Within SevenNet-0 (machine-learned potential), W₂CGe (space group R3m) is found to have a volume of 13.2 Å³/atom.

Within r²SCAN, RbCl3 (space group R-3m) is found to have a mean electron effective mass of 1.75 m_e.

TiRhAl₆ (space group P4/mmm) was studied in PET-OMAD-S (machine-learned potential) (remark: without LO-TO splitting), where its highest zone-center phonon frequency equals 354 cm-1.

SrIrZn₂ (space group R3m) was studied in HSE12s, where its elastic constant C13 equals 22.39 GPa, its elastic constant C33 equals 87.90 GPa, its elastic constant C44 equals 13.01 GPa, its Poisson's ratio (Hill average) equals 0.334, its longitudinal speed of sound in a polycrystal equals 3.536 km/s and its transverse speed of sound in a polycrystal equals 1.764 km/s.

Within PBEsol, orthorhombic LaGaO3 (space group Pnma) (+2.4% shear strain between [100] and [010]) is found to have a lowest optical phonon at the zone centre (negative if imaginary) of 68.66 cm⁻¹, a mean electronic relative permittivity of 5.081 and a long-wavelength refractive index (mean over directions) of 2.254.

Ge2ZrTiO8 (space group Imm2) was studied in PBEsol, where its calculated band gap equals 1.56 eV.

Within HSE06, Zr₃Ti₃Ge₂As (space group P6̄2m) is found to have a calculated band gap of 0.00 eV.

La₂IrTe (space group R3̄m) was studied in PET-OMat-S (machine-learned potential), where its shear modulus (Hill average) equals 25.46 GPa, its Young's modulus (Hill average) equals 67.00 GPa, its elastic constant C11 equals 91.46 GPa, its elastic constant C12 equals 37.62 GPa, its elastic constant C13 equals 47.91 GPa and its elastic constant C33 equals 98.47 GPa.

ordered Sc₀.₅In₀.₅N (space group P3m1) (uniaxial [11̄00] strain of -4.5%, laterally clamped) was studied in r²SCAN, where its mean distance to the nearest neighbour equals 2.088 Å, its shortest distance from In to its first shell of neighbours equals 2.123 Å and its longest distance from In to its first shell of neighbours equals 2.155 Å.

CsCu₂F₃ (space group Immm) was studied in PBEsol (remark: without LO-TO splitting), where its highest zone-center phonon frequency equals 482 cm-1.

BaHfN₂ (space group I4̄2d) (at the lattice parameters of BaTiN₂) was studied in RS-DDH, where its calculated band gap equals 3.40 eV. In the lab, unstrained BaHfN2 (P4/nmm) shows a band gap of 2.17 eV (polycrystal, optical absorption edge).

KAgH₃ (space group I4/mmm) was studied in PET-OMat-S (machine-learned potential), where its formation energy equals -0.01 eV/atom.

chalcopyrite zinc tin antimonide was studied in vdW-DF-C09 (remark: without LO-TO splitting), where its highest zone-center phonon frequency equals 218 cm-1.

Within MACE-MPA-0 (machine-learned potential), strontium metaniobate (space group Pbam) is found to have a shear modulus (Hill average) of 47.15 GPa, a Young's modulus (Hill average) of 123.2 GPa, a highest zone-centre vibration of the computed cell of 851.6 cm⁻¹, a Poisson's ratio (Hill average) of 0.306, a longitudinal speed of sound in a polycrystal of 5.875 km/s and a transverse speed of sound in a polycrystal of 3.106 km/s.

BaSrW₂O₈ (space group I4̄) was studied in PBEsol, where its volume equals 15.4 Å³/atom.

Within r²SCAN, ordered Al₀.₂₅Ga₀.₇₅O (space group P1) is found to have a mean electron effective mass of 0.31 m_e.

Within N12, Na₂Mg₂AsSb (space group P4mm) is found to have a bulk modulus of 33 GPa.

CrPtS₂ (space group R3̄m) was studied in PBEsol, where its volume equals 14.4 Å³/atom.

LaPdSn (space group P6̄2m) (uniaxial [112̄0] strain of +4.5%, laterally clamped) was studied in PBEsol (remark: without LO-TO splitting), where its highest zone-center phonon frequency equals 161 cm-1.

V₃Cr (space group P4/mmm) was studied in SevenNet-l3i5 (machine-learned potential), where its bulk modulus equals 205 GPa.

Within LDA, Mo₃SnS₇Te (space group P3m1) is found to have a volume of 18.7 Å³/atom.

Zr₂SbS (space group R3m) was studied in OFR2, where its volume equals 20.5 Å³/atom.

Within LDA, Ca₂LaTaO₆ (space group C2/m) is found to have a formation energy of -3.47 eV/atom.

Within optPBE-vdW, Rb₂PbO₃ (space group Cmc2₁) is found to have a volume of 21.2 Å³/atom. Experiment gives Rb2PbO3 (Cmc21) a volume of 20.34 Å³/atom (diffraction).